DFT results

crystal; symmetry; system; method; volume [A^3/atom]; lab value
CuAlGeSe4; I-4; -; r²SCAN+rVV10; 23.3; -
TiFeP; Pnma; -; r2SCAN meta-GGA; 12.2; -
PrHoAl4; P6/mmm; -; r2SCAN meta-GGA; 21.9; -
RbBr2F; P4/mmm; -; r2SCAN meta-GGA; 30.0; -
strontiofluorite (SrF2); -; -; r²SCAN+rVV10; 16.0; volume 16.26 Å³/atom (diffraction)
BiBr3; C2/m; -; r²SCAN+D4; 36.2; volume 36.37 Å³/atom (diffraction)
CsTaNbS4; Pmm2; -; r2SCAN meta-GGA; 24.8; -
AcPtSn; P63/mmc; -; r²SCAN+rVV10; 27.4; -
CaNi3Cu2; P6/mmm; -; r2SCAN meta-GGA; 13.8; -
Rb2Pb(SeO3)2; R-3m; -; r2SCAN meta-GGA; 19.0; -
Th3N2Te2F2; P-3m1; -; r2SCAN meta-GGA; 22.8; -
Nb2Mo3O14; Cm; -; r²SCAN+rVV10; 13.2; -
Sr2Ta2O7; Fd-3m; -; r2SCAN meta-GGA; 13.7; Sr2Ta2O7 (Cmc21): volume 13.84 Å³/atom (diffraction)
K3LaV2O8; C2/m; -; r2SCAN meta-GGA; 17.1; -
Re47Sb; P-62m; no spin; r2SCAN meta-GGA; 14.8; -
wolframite InTaO4; P2/c; -; r2SCAN meta-GGA; 12.1; volume 11.98 Å³/atom (diffraction)
Pu2Ni3Al; R-3m; -; r2SCAN meta-GGA; 15.8; -
YN; P63/mmc; -; r2SCAN meta-GGA; 15.0; YN (Fm-3m): volume 14.65 Å³/atom (diffraction)
CoCuGa3; P3m1; -; DFT (PBE); 14.6; -
K3ZnH5; I4/mcm; -; r2SCAN meta-GGA; 17.2; volume 17.83 Å³/atom (diffraction)
Sm5Pd2Sb; I4/mcm; -; r2SCAN meta-GGA; 27.0; -
TiNiPt2; I4/mmm; -; DFT (PBE); 14.3; -
VO(BO3); P3; -; r2SCAN meta-GGA; 18.3; -
Li3SiBO5; Pna21; -; r2SCAN meta-GGA; 8.5; -
CsLaRh4Ge4; P4/mmm; -; r2SCAN meta-GGA; 22.0; -
Hf2Pd3Au3; P-4m2; -; r2SCAN meta-GGA; 16.8; -
PdV2Se6; C2/m; -; r²SCAN+rVV10; 20.3; -
Rh2IrPd; R-3m; -; r2SCAN meta-GGA; 14.1; -
Mn3InC; Pm-3m; -; DFT (PBEsol); 11.5; -
Tc3As7; Im-3m; -; r2SCAN meta-GGA; 16.8; -
Ce(TeO3)2; P21/c; -; r2SCAN meta-GGA; 15.5; volume 15.12 Å³/atom (diffraction)
ThZnPN; P3m1; -; HSE06+D3; 17.7; -